Computed values

La4Si2O7S3 (space group I41/amd) was studied in DFT (r2SCAN), where its atomic volume equals 16.7 A^3/atom. In the lab, La4Si2O7S3 (I41/amd) shows a volume of 16.44 Å³/atom (diffraction).

Within DFT (r2SCAN), VCrB₄ (space group No. 119) is found to have an atomic volume of 7.8 A^3/atom.